Computed values

PBE run on tetragonal silver gallium sulfide, (110) facet, 6.1-Å-thick slab finished: EA = 4.1 eV
PBEsol run on rhombohedral Li₂TaSbO₆ in R-3, no. 148, (11-20) facet, 5.2-Å-thick slab finished: EA = 4.1 eV
PBE+D3(BJ) run on chalcopyrite copper indium diselenide in I-42d, no. 122, (110) facet, 4.2-Å-thick slab finished: EA = 3.9 eV; vs observed: CuInSe2 (chalcopyrite, I-42d): electron affinity 4.26 eV
LDA run on Zn2SSe in R3m, (11-20) surface, 3.9 Å film finished: EA = 3.6 eV
PBEsol run on rhombohedral SrZrO₂ in R3m, no. 160, (11-20) facet, 5.5-Å-thick slab finished: EA = 2.7 eV
PBE run on monoclinic iron arsenic sulfide (FeAsS) in P2₁/c, no. 14, (100) facet, 15.6-Å-thick slab (remark: doubtful) finished: EA = 4.7 eV
PBEsol run on monoclinic GeSi₃ in P2/m, no. 10, (001) facet, H-terminated 20.1 Å slab finished: EA = 3.9 eV
PBE run on trigonal ScInN₂ in P3m1, no. 156, (11-20) facet, 7.1-Å-thick slab finished: EA = 3.3 eV